formula  space group  system  method  remark  result  observed
LaAuAl  P-6m2  -  DFT-PBEsol  -  ΔH_f -0.7 eV per atom  -
tetragonal Mg2AuGaSe4  I-42m, #121  -  DFT-r2SCAN  -  a-axis lattice constant 5.959 Å; lattice parameter c 11.39 Å; mass density 5.182 g/cc; average nearest-neighbour interatomic distance 2.481 Å  -
cubic UFe2In  Fm-3m, #225  -  DFT-r2SCAN  doubtful  average volume per atom 18 Å³ per atom  -
Cs3Rb3Bi2  P3m1  -  DFT-PBEsol  -  average volume per atom 53 Å³ per atom  -
tetragonal Sc4Pt3Zn  P4/mmm, #123  -  DFT-PBEsol  -  electronic density of states near the Fermi level (within about 0.2 eV) 0.576 states/eV per atom  -
ScSbS  P4/nmm  +4.5% uniaxial strain along [001]  DFT-HSE06  -  computed bandgap 0.0 eV  -
hexagonal Mn6BGe2  P-62m, #189  -  DFT-r2SCAN  -  ΔH_f -0.2 eV per atom  -
triclinic C5H5NTe3  P-1, #2  +2.4% biaxial strain in the (001) plane  AM05  -  computed bandgap 0.3 eV  -
orthorhombic MgSc5Ni3Au3  Imm2, #44  -  DFT-PBEsol  -  electronic density of states near the Fermi level (within about 0.4 eV) 0.642 states/eV per atom  -
orthorhombic LaOsAl4  Pmma, #51  -  PET-OMat-S (machine-learned potential)  -  lowest zone-centre optic mode frequency (negative when imaginary) 63.97 cm^-1  -
monoclinic Ag2CuSnTe4  C2, #5  -  DFT-r2SCAN  -  computed bandgap 0.0 eV  -
monoclinic Na2LiSbS4  C2, #5  -  MACE-MPA-0 (machine-learned potential)  -  G_H 6.35 GPa; polycrystalline Young's modulus (Hill) 17.17 GPa; highest phonon frequency at q = 0 for the cell used in the calculation 446.8 cm^-1; ν (Hill average) 0.353; longitudinal sound velocity v_l (polycrystalline) 3.332 km s⁻¹; v_t (polycrystal) 1.589 km s⁻¹  -
L10 NiPt  P4/mmm  -1.2% biaxial strain in the (100) plane  PET-OMat-S (machine-learned potential)  -  strain-induced change in total energy 3.896 meV per atom; avg. in-plane stress (+ = tension) -3.906 GPa  -
tetragonal Mg2Ti2Ir2InAl  P-4m2, #115  -0.5% biaxial strain in the (001) plane  evGW0@r2SCAN  -  photon energy at which the absorption coefficient reaches 10 μm⁻¹ 1.718 eV; optical reflectivity at a wavelength of 589 nm 55.63 %; RI at 589 nm 6.150; imaginary part of the refractive index at 589 nm 2.079; RI at 193 nm 1.485; imaginary part of the refractive index at 193 nm 2.509  -
UCuSn  P63/mmc  +3% biaxial strain in the (0001) plane  LDA (VWN)  -  magnetization M 0.8 μB per atom  -
TiSn4C5  P3m1  -  DFT-r2SCAN  -  ΔH_f 0.5 eV per atom  -
trigonal Mg3Zn3Se5Te  P3m1, #156  -  SevenNet-l3i5 (machine-learned potential)  -  average volume per atom 26 Å³ per atom  -
cubic strontium hexafluorozirconate (SrZrF6)  Fm-3m, #225  on the lattice of SrTiF6  DFT-HSE06  -  computed direct band gap 9.612 eV  -
cubic KRbU2O6  Fm-3m, #225  -  LDA+U  -  average volume per atom 16 Å³ per atom  -
orthorhombic Sc2TaCo2  Cmmm, #65  -  DFT-HSE06  -  ΔH_f 0.1 eV per atom  -
FeCu4S5  I-4  -  MACE-MPA-0 (machine-learned potential)  -  average volume per atom 18 Å³ per atom  -
hexagonal Pt5Cu  P-62m, #189  -  SevenNet-l3i5 (machine-learned potential)  -  bulk elastic modulus 206 GPa  -
C40 tantalum disilicide  P6_422, #181  +2% uniaxial strain along [11-20]  MACE-MPA-0 (machine-learned potential)  -  average volume per atom 15 Å³ per atom  unstrained TaSi2 (P6422): volume 14.47 Å³/atom (diffraction)
orthorhombic LuCuO3  Pbcm, #57  +1.5% shear strain between [010] and [001]  r2SCAN-L  -  computed bandgap 0.8 eV  -